Compound  Space group  System  expt.  Theory  Result
trigonal Fe₂Co₇Ni  P3m1, trigonal  +1.5% biaxial strain in the (0001) plane  -  DFT (PBE)  density of states within about 0.2 eV of the Fermi level 1.051 states/eV per atom; spin polarisation near the Fermi level -66.90 %; largest spin moment on one atom 2.443 μB; energy relative to the unstrained cell 6.199 meV/atom; mean in-plane stress, positive in tension 5.869 GPa
hexagonal TaMoS₄  P-6m2, hexagonal  -  -  PBE+D3(BJ)  lattice constant a 3.227 Å; lattice constant c 12.00 Å; density 6.216 g/cm³; mean distance to the nearest neighbour 2.433 Å; shortest distance from Mo to its first shell of neighbours 2.415 Å; longest distance from Mo to its first shell of neighbours 2.415 Å
alpha-SnSe  Pnma  -0.8% biaxial strain in the (100) plane  -  rev-vdW-DF2  longest distance from Sn to its first shell of neighbours 2.822 Å; strain normal to the (100) plane 0.352 %
cubic perovskite PbSnO₃  -  -  PbSnO3 (Fd-3m): band gap = 2.8 eV (powder, UV-vis diffuse reflectance)  hybrid DFT (HSE06)  calculated band gap 3.09 eV